Lattice constant a, by material and method

Li (Im-3m). Calculations give 3.401 Å with BEEF-vdW, 3.458 Å with HSE06 hybrid DFT, 3.442 Å with optB86b-vdW, 3.433 Å with DFT (PBEsol), 3.478 Å with r2SCAN meta-GGA, 3.459 Å with PBE0, 3.435 Å with DFT (PBE) and 3.362 Å with DFT-LDA. Measurements give 3.509 Å (bcc, 293 K), 3.51 Å (bcc, higher-temperature allotrope), 3.5 Å (bcc, 298 K) and 3.49 Å (bcc).

Cs2Pt (P63/mmc). Calculations give 5.846 Å with DFT (PBE). Measurements give 5.676 Å (single crystal, 293 K, single-crystal X-ray diffraction).

KScS2 (R-3m). Calculations give 3.824 Å with HSE06 hybrid DFT and 3.827 Å with r2SCAN meta-GGA. Experiment gives 3.811 Å (292 K, diffraction).

Li2PtGa (F-43m). Calculations give 6.085 Å with DFT (PBE), 5.99 Å with DFT (PBEsol) and 6.015 Å with r2SCAN meta-GGA. Experiment gives 6.069 Å (diffraction).

RhC6N6H3 (P-31m). Calculations give 6.714 Å with HSE06 hybrid DFT. In the lab it is 6.56 Å (trigonal).

YbMgSn (P-62m). Calculations give 7.571 Å with r2SCAN meta-GGA. Measurements give 7.645 Å (powder X-ray diffraction).

NiRe2O8 (P-3m1). Calculations give 5.643 Å with r2SCAN+rVV10. In the lab it is 5.669 Å (trigonal) and 5.672 Å (single crystal, 295 K, single-crystal X-ray diffraction).

K2NiF4-type K2MgF4. Calculations give 4.032 Å with DFT (PBE), 3.965 Å with DFT (PBEsol) and 3.949 Å with r2SCAN meta-GGA. Measurements give 3.977 Å (tetragonal), 3.98 Å (K2NiF4 type), 3.995 Å (K2NiF4 type) and 3.955 Å (X-ray diffraction).

PtHg4 (Im-3m). Calculations give 6.245 Å with DFT (PBEsol), 6.303 Å with r2SCAN meta-GGA and 6.372 Å with DFT (PBE). In the lab it is 6.2 Å (diffraction), 6.186 Å (diffraction) and 6.18 Å.

Tb3Mn2C6 (P63/m). Calculations give 8.116 Å with DFT (PBE). In the lab it is 8.105 Å (single crystal, single-crystal X-ray diffraction).

HoNi10Si2 (P4/nmm). Calculations give 8.151 Å with DFT (PBE). In the lab it is 8.176 Å (diffraction).

Sr2CoGe2O7 (P-421m). Calculations give 8.262 Å with PBE+U, 8.183 Å with HSE06 hybrid DFT and 8.129 Å with DFT (PBEsol). Experiment gives 8.169 Å (295 K, powder XRD) and 8.162 Å (2.5 K, powder neutron diffraction).

In3Te4 (R-3m). Calculations give 4.27 Å with r2SCAN+D3(BJ), 4.385 Å with rVV10, 4.285 Å with PBE+D3(BJ) and 4.271 Å with r2SCAN+rVV10. Experiment gives 4.27 Å (hR7).

Gd3InC (Pm-3m). Calculations give 4.979 Å with DFT (PBE). In the lab it is 4.953 Å (cubic antiperovskite).

Rb2Hg7 (P-3m1). Calculations give 6.829 Å with DFT (PBEsol). Experiment gives 6.843 Å (Rietveld refinement of powder diffraction data).

Li16Nb2N8O (R-3). Calculations give 5.974 Å with DFT (PBE). Measurements give 5.984 Å (single crystal, single-crystal diffraction).